{"compound": "Ga5InAs6", "space_group": "P31m, no. 157", "system": "+1.5% uniaxial deformation along [11-20]", "method": "GFN1-xTB (tight binding)", "mean atomic volume [Å³ per atom]": 24}
{"compound": "Bi2Te5", "space_group": "C2/m", "method": "HSE06+D3(BJ)", "mean atomic volume [Å³ per atom]": 33}
{"compound": "CdB2O4", "space_group": "Cccm, no. 66", "system": "+1.6% uniaxial deformation along [100]", "method": "PBEsol", "mean atomic volume [Å³ per atom]": 9}
{"compound": "SiSn", "space_group": "P63mc", "method": "PET-OMAD-S (machine-learned potential)", "mean atomic volume [Å³ per atom]": 27}
{"compound": "Hg2Mg2S2SeTe", "space_group": "Cm, no. 8", "method": "SG4", "mean atomic volume [Å³ per atom]": 27}
{"compound": "ZnAg2SiS4", "space_group": "Pc, no. 7", "system": "-1.5% equibiaxial strain in (010)", "method": "MACE-MPA-0 (machine-learned potential)", "mean atomic volume [Å³ per atom]": 21}
{"compound": "Zn3Cd4S6Se", "space_group": "R3m, no. 160", "system": "-0.5% equibiaxial strain in (0001)", "method": "SevenNet-l3i5 (machine-learned potential)", "mean atomic volume [Å³ per atom]": 24}
{"compound": "Zn2HgBeTe4", "space_group": "I-4, no. 82", "method": "HSE06", "mean atomic volume [Å³ per atom]": 29}
{"compound": "CdSiO3", "space_group": "R-3, no. 148", "experimental value": "CdSiO3 (P21/c): volume = 12.62 Å³/atom (293 K, diffraction)", "method": "PBEsol", "mean atomic volume [Å³ per atom]": 10}
{"compound": "Zr3SeTe5", "space_group": "P3m1", "system": "+1.6% biaxial strain in the (0001) plane", "method": "r2SCAN+D3(BJ)", "mean atomic volume [Å³ per atom]": 31}
{"compound": "Cu2Mg2Ca3As4", "space_group": "P-3m1, no. 164", "method": "PBE0", "mean atomic volume [Å³ per atom]": 21}
{"compound": "Ag2CsF3", "space_group": "Immm, no. 71", "method": "MS1", "mean atomic volume [Å³ per atom]": 20}
{"compound": "ZnCd2BeSe4", "space_group": "R3m, no. 160", "method": "SOGGA", "mean atomic volume [Å³ per atom]": 24}
{"compound": "Al2GaFe3", "space_group": "P4/mmm, no. 123", "method": "PBEsol", "mean atomic volume [Å³ per atom]": 12}
{"compound": "GeSe2O8", "space_group": "C2/m, no. 12", "method": "r2SCAN+D3(BJ)", "mean atomic volume [Å³ per atom]": 14}
{"compound": "Zr2In2Ag2Te3Se3", "space_group": "Pm, no. 6", "method": "PET-MAD-S 1.6 (machine-learned potential)", "mean atomic volume [Å³ per atom]": 28}
{"compound": "zinc-blende HgS", "experimental value": "volume = 25.05 Å³/atom (diffraction)", "method": "optPBE-vdW", "mean atomic volume [Å³ per atom]": 27}
{"compound": "CaCdLaAg", "space_group": "P4mm", "method": "r2SCAN+SOC", "mean atomic volume [Å³ per atom]": 28}
{"compound": "In2Cu", "space_group": "Fm-3m, no. 225", "method": "TM", "mean atomic volume [Å³ per atom]": 20}
{"compound": "YLa2Mg", "space_group": "P4mm, no. 99", "system": "-0.8% equibiaxial strain in (001)", "method": "MACE-MPA-0 (machine-learned potential)", "mean atomic volume [Å³ per atom]": 32}
{"compound": "AgBSe2", "space_group": "I-42d, no. 122", "method": "MS-PBEl", "mean atomic volume [Å³ per atom]": 19}
{"compound": "ZrGeO4", "space_group": "I4_1md, no. 109", "experimental value": "ZrGeO4 (I41/a): volume = 10.41 Å³/atom (diffraction)", "method": "MS1", "mean atomic volume [Å³ per atom]": 11}
{"compound": "Mo2N", "space_group": "P6_3/mmc, no. 194", "experimental value": "Mo2N (I41/amd): volume = 11.76 Å³/atom (diffraction)", "method": "PBEsol", "mean atomic volume [Å³ per atom]": 12}
{"compound": "HgKRbSe", "space_group": "I-4m2, no. 119", "method": "PET-OMAD-S+D3(BJ) (machine-learned potential)", "mean atomic volume [Å³ per atom]": 30}
{"compound": "Ga2NP", "space_group": "R3m, no. 160", "system": "+1.5% equibiaxial strain in (0001)", "method": "PBEsol", "mean atomic volume [Å³ per atom]": 16}
{"compound": "Cu2Sb-type AlMnGe", "space_group": "P4/nmm, no. 129", "experimental value": "volume = 15.15 Å³/atom (diffraction)", "method": "SevenNet-l3i5 (machine-learned potential)", "mean atomic volume [Å³ per atom]": 15}
{"compound": "Hg3MgS2Te2", "space_group": "Pm, no. 6", "system": "+1.6% equibiaxial strain in (001)", "method": "SevenNet-l3i5 (machine-learned potential)", "mean atomic volume [Å³ per atom]": 31}
{"compound": "BaTa2O6", "space_group": "P-31m", "method": "PBEsol", "mean atomic volume [Å³ per atom]": 15}
{"compound": "FePt2Ni", "space_group": "P4/mmm", "system": "-2.25% uniaxial strain along [001]", "method": "MACE-MPA-0 (machine-learned potential)", "mean atomic volume [Å³ per atom]": 14}
{"compound": "GaCuRhMg", "space_group": "Pmmm, no. 47", "method": "optB86b-vdW", "mean atomic volume [Å³ per atom]": 14}
{"compound": "α-PdTi", "system": "+1.2% equibiaxial strain in (100)", "experimental value": "unstrained PdTi (Pm-3m): volume = 16.08 Å³/atom (diffraction)", "method": "HSE06", "mean atomic volume [Å³ per atom]": 16}
{"compound": "ZnAgPd2", "space_group": "P4/mmm, no. 123", "method": "HSE06", "mean atomic volume [Å³ per atom]": 15}